Calculated properties

When La3CuO6 [P2/m] is calculated with MACE-MPA-0+D3(BJ) (machine-learned potential), the lowest optical phonon at the zone centre (negative if imaginary) is 72.99 cm⁻¹. When the Si<sub>C</sub> defect (next to 3 Ta and 3 Zr) in C<sub>2</sub>NTaZr<sub>2</sub> [P3m1, no. 156] (sublattice concentration 1/8) is calculated with r2SCAN, the density of states within about 0.4 eV of the Fermi level is 0.234 states/eV per atom. When a neutral Se vacancy (site 2 of 2) in LiAlSe2 [Pna21] (32-atom cell) is calculated with DD-r2SCANH, the computed widest gap near the Fermi level is 4.166 eV and the computed gap between filled and empty levels is 4.166 eV. When undoped LiAlSe2 (Pna21) is measured, the band gap is 3.6 eV (powder, optical band gap). When MgCr4S8 [R-3m] is calculated with r2SCAN+rVV10, the density of states within about 0.4 eV of the Fermi level is 0.418 states/eV per atom, the spin polarisation near the Fermi level is 82.27 % and the largest spin moment on one atom is 2.783 μB. When a neutral In vacancy (site 5 of 6) in In6PAs4Sb [P3m1] (36-atom cell, from the pure elements) is calculated with r2SCAN, the formation energy is 2.22 eV. When Ti5Rh3 [P63/mcm] is calculated with HSE06, the density of states within about 0.4 eV of the Fermi level is 0.838 states/eV per atom. When the Y<sub>i</sub><sup>0</sup> defect in BCoNY [P4/nmm, no. 129] (simulation box of 32 atoms) is calculated with r2SCAN, the density of states within about 0.4 eV of the Fermi level is 0.308 states/eV per atom. We ran WC on LiSc4AgZn2 [C2/m] and found that its density of states within about 0.4 eV of the Fermi level is 1.041 states/eV per atom.